Simulation summary

Task: estimate the GGA-PBEsol result for neutral antisite Ga on the P sublattice in GaP in R-3m, no. 166 (in-plane strain: +0.75% biaxial, plane: (0001), cell size: 28 atoms, μ_P at the P-rich limit).
Answer: formation energy 2.3 eV

Q: What does GGA-PBE give for LaY3N4 in Pm-3m?
A: The average volume per atom is 16 Å³/atom.

Q: What does HSE06@PBE give for a (100)-oriented Sr2MgB2O6 surface in C2/m, no. 12 (12.0 Å slab)?
A: The computed bandgap is 4.8 eV.
Measurements on bulk Sr2MgB2O6 (C2/m) find an optical gap of 7.21 eV (single crystal, UV cut-off edge in transmission).

Q: What does r²SCAN give for the (11-20) surface of wurtzite InP in P63mc (8.3 Å film)?
A: The average nearest-neighbor distance is 2.517 Å, the slab thickness between the outermost nuclei is 6.663 Å and the shortest interatomic distance d_min is 2.493 Å.

Q: What does GGA-PBEsol give for Ga2In6SbAs7 in Amm2, no. 38?
A: The enthalpy of formation is -0.2 eV atom⁻¹.

Q: What does HSE06@PBE give for a (11-20)-oriented Zn2SeTe surface in R3m, no. 160 (4.1 Å slab)?
A: The computed minimum direct band gap is 3.289 eV.
Measurements on bulk ZnSe0.5Te0.5 (alloy, F-43m) find a band gap of 2.12 eV.

Task: estimate the PET-OMat-S (machine-learned potential) result for the (001) surface of Zr2TiC3 in Immm (9.7 Å film).
Answer: surface formation energy 2.8 J m-2

Q: What does GGA-PBEsol give for TaWMo in P3m1, no. 156 (remark: doubtful: it includes the strain energy of another functional's geometry)?
A: The enthalpy of formation is -0.1 eV atom⁻¹.